Task: estimate the linear response in r²SCAN result for hafnium lead carbide MAX phase.
Answer: total EPC strength 0.41

Q: What does linear response in r²SCAN give for Ti4BN3 (Cmcm) (spin-orbit: if heavy)?
A: The total EPC strength is 0.68.

Q: What does linear response in r²SCAN give for monoclinic La₁₂Co₅Ru (C2/m)?
A: The total EPC strength is 1.65.

Q: What does linear response in PBEsol give for cubic YZr₃N₄ (Pm-3m)?
A: The total EPC strength is 0.59.

Q: What does linear response in r²SCAN give for tetragonal LiSc₄O₅ (I4/m)?
A: The total EPC strength is 0.46.

Q: What does linear response in r²SCAN give for rock salt dysprosium monoselenide?
A: The total EPC strength is 0.94.

Measurements on LaRh3B2 (P6/mmm) find an electron–phonon coupling constant of 0.43 (hexagonal kagome-layered structure, by McMillan's formula, heat capacity with McMillan formula).
Task: estimate the linear response in PBEsol result for hexagonal LaRh₃B₂ (P6/mmm).
Answer: total EPC strength 0.72

Task: estimate the linear response in r²SCAN result for Y4As3 (R-3m).
Answer: total EPC strength 0.24

Q: What does linear response in r²SCAN give for trigonal Ho₃N₂Se (P-3m1) (spin-orbit: if heavy)?
A: The total EPC strength is 0.27.

Task: estimate the linear response in r²SCAN result for Rh3In (P63/mmc).
Answer: total EPC strength 0.27

Q: What does linear response in r²SCAN give for Zr2ZnC (Cmcm)?
A: The total EPC strength is 0.32.

Task: estimate the linear response in r²SCAN result for LaRhGa4 (Cmcm).
Answer: total EPC strength 0.43

Task: estimate the linear response in PBEsol result for trigonal barium silicide.
Answer: total EPC strength 0.40

Task: estimate the linear response in r²SCAN result for Nb2VC2 (R-3m).
Answer: total EPC strength 0.39

Q: What does linear response in r²SCAN give for tetragonal Sc₂MgZn₃ (P4/mmm) (spin-orbit: if heavy)?
A: The total EPC strength is 0.32.

Q: What does linear response in r²SCAN give for orthorhombic LaPdSi₂ (Cmcm)?
A: The total EPC strength is 0.434.

Q: What does linear response in r²SCAN give for hexagonal HoCd₂ (P6/mmm)?
A: The total EPC strength is 0.64.

Q: What does linear response in PBEsol give for trigonal niobium hemicarbide (P-3m1)?
A: The total EPC strength is 0.41.

Task: estimate the linear response in r²SCAN result for monoclinic Sm₂Dy₃Ga₄ (P2₁/c).
Answer: total EPC strength 0.52

Q: What does linear response in r²SCAN give for Ti4Co7Si6 (Im-3m)?
A: The total EPC strength is 0.32.

Q: What does linear response in r²SCAN give for tetragonal Er₂CuGa (P4/mmm)?
A: The total EPC strength is 0.48.

Task: estimate the linear response in r²SCAN result for orthorhombic Mg₂Cu (Fddd).
Answer: total EPC strength 0.19

Q: What does linear response in PBEsol give for orthorhombic KAgCd (Imma)?
A: The total EPC strength is 0.29.

Task: estimate the linear response in r²SCAN result for orthorhombic Ca₃Pd₄Ge₄ (Immm) (spin-orbit: if heavy).
Answer: total EPC strength 0.37

Task: estimate the linear response in r²SCAN result for BaRh2Ga3 (Cmcm).
Answer: total EPC strength 0.40

Q: What does linear response in r²SCAN give for orthorhombic Y₂CuS (Cmcm)?
A: The total EPC strength is 0.35.

Q: What does linear response in r²SCAN give for trigonal Pb₂La₄I₂Cl (P-3m1)?
A: The total EPC strength is 0.35.

Q: What does linear response in r²SCAN give for HfNbC2 (R-3m)?
A: The total EPC strength is 0.64.

Q: What does linear response in r²SCAN give for tetragonal Cu₅Ag (P4/mmm)?
A: The total EPC strength is 0.15.

Task: estimate the linear response in PBEsol result for trigonal Lu₃SeS₂ (P-3m1).
Answer: total EPC strength 0.74

Q: What does linear response in r²SCAN give for tetragonal LaMgAl₃ (I-4m2)?
A: The total EPC strength is 0.39.

Task: estimate the linear response in r²SCAN result for tetragonal CaDy₄Zn₅ (P4/mmm).
Answer: total EPC strength 0.60